LaOsIrP2 in No. 129 by r²SCAN => formation energy -1.0 eV/atom
CuScO2 doped to 10^19.6 cm⁻³ with magnesium, grown at 580 °C in 10^−1 bar of hydrogen with anion and copper shares of 1 and 1 respectively, and subsequently annealed at 450 °C by HSE06 with PBEsol spin-orbit and vibrational shifts (remark: hydrogen from H2 or its compound with the anion, whichever gives it the lower chemical potential) => acceptor level 0.256 eV
CAN-type GaPO4 at 315 K and 8 bar by PBE-D3(BJ) => energy above the quartz form 10.3 kJ/mol per T
Bi2SiO5 in Cmc21 by DD-r2SCANH with spin-orbit coupling => excess of the least direct gap over the band gap by DD-r2SCANH 0.07 eV
Si: the Si(001) surface with 1 C, 2 O and 3 H added, structure f7376b by our DFT code (PBEsol) => energy from the start -0.32 eV
Zr2Ir6Pt7Al5 in P4/mmm, (113) surface by r²SCAN => surface energy 2.3 J/m2
CsNa3U4Mo2O20 in P-1 by r2SCAN+rVV10 => net magnetic moment 0.0 μB/atom
SrRh2P2(001) surface in No. 139 by r²SCAN => work function 1.6 eV
Li11Rh7Pd4Ga22 in No. 12, H interstitial defect (H_i) by r²SCAN => binding energy of one added H atom -0.69 eV, volume that one added H atom takes up 6.6 Å³, change of the cell's net moment with one H atom added 0.00 μB
YbPtAl in No. 62 by r²SCAN => net magnetic moment 0.0 μB/atom
VRh in Cmmm, (110) surface by learned potential, on a structure that it relaxed and DFT didn't => adsorption energy of H by a learned potential, which relaxed the structure -0.84 eV, adsorption energy of N by a learned potential, which relaxed the structure -1.38 eV, adsorption energy of H less that of N by a learned potential, which relaxed the structure 0.54 eV
BaYCu4(010) surface in No. 51, another cut by r²SCAN => surface energy 0.9 J/m2
lead titanate in No. 227 by r2SCAN+rVV10 => formation energy -2.4 eV/atom; vs expt.: PbTiO3 (distorted CaTiO3 type, P4mm): formation enthalpy = -286.5 kcal/mol (298 K)
BaAu(001) surface in No. 141 by GGA-PBE => surface energy 0.3 J/m2
InSe–20% GaSe solid solution with 10^15 cm⁻³ Zn doping, grown at 325 °C (anion share 0.6) by VASP (PBEsol with hybrid band edges) => log10 of the holes per cm³ 1.265, log10 of the solubility per cm³ 16.04, supersaturation -0.209 eV
YPt(211) surface in No. 221 by r2SCAN+rVV10 => work function 3.2 eV
rock-salt zirconium monoxide in No. 225 by r2SCAN+rVV10 => formation energy -2.5 eV/atom
indium oxyfluoride in No. 166 by r2SCAN+rVV10 => formation energy -2.2 eV/atom
Zn-doped GaAs (10^18.8 cm⁻³) grown at 900 °C with an anion share of 1 by VASP (PBEsol) => log10 of the holes per cm³ 18.79, acceptor level 0.0212 eV, log10 of the compensating charge per cm³ 17.12, supersaturation -0.947 eV
indium(I) chloride in No. 129 by r2SCAN+rVV10 => density 4.27 g/cm³, cohesive energy 2.96 eV/atom; vs expt.: InCl (P213): density = 4.19 g/cm³ (yellow form), cohesive energy = 2.95 eV per atom
GaAlS3 in Cc by r²SCAN => formation energy -1.0 eV/atom
Cs2TlYF6 in No. 225 by HSE06 => calculated least direct gap 6.30 eV
Zr3Al (AuCu3 prototype, aluminum richness 1) by PBE surface energies in the Wulff construction => share of {100} facets 28.4 %
Rb2SeF6 in No. 225 by r²SCAN => electronic permittivity by r2SCAN 2.27
orthorhombic lead chloride, ion: Cl, by: vacancy, directions: 3 by r2SCAN+rVV10 (on a learned potential's structures, which DFT didn't relax again where its forces were small, with any size correction from that potential's own relaxations) => migration barrier for Cl by vacancies in all three directions 0.35 eV
BaGd2CoO5 in Immm by r2SCAN+U => largest atomic moment 6.85 μB, magnetisation 0.00 T, lead of parallel spins over the best other order -21 meV per magnetic atom
δ-titanium hydride, no spin by r2SCAN+rVV10 => density 3.90 g/cm³, cohesive energy 3.76 eV/atom, states at Fermi level 0.651 per eV per atom; vs expt.: TiH2 (fcc, Fm-3m): density = 3.752 g/cm³; TiH2 (phase not stated): cohesive energy = 3.59 eV per atom
Sr5Ni3Al2O14 in No. 5 by r²SCAN => volume 12 Å³/atom
LiCAF (LiCAF) by r²SCAN => density 3.00 g/cm³, energy above competing phases -20 meV/atom, cohesive energy 5.26 eV/atom; vs expt.: density = 2.99 g/cm³ (trigonal, 300 K)
bismuth triborate in No. 158 by r²SCAN => volume 17 Å³/atom; vs expt.: BiB3O6 (C2): volume = 11.13 Å³/atom (diffraction)
ZrGeTe3 in No. 160 by r2SCAN+rVV10 => net magnetic moment 0.0 μB/atom
ZrCuAl5 in No. 123 by r²SCAN => calculated band gap 0.0 eV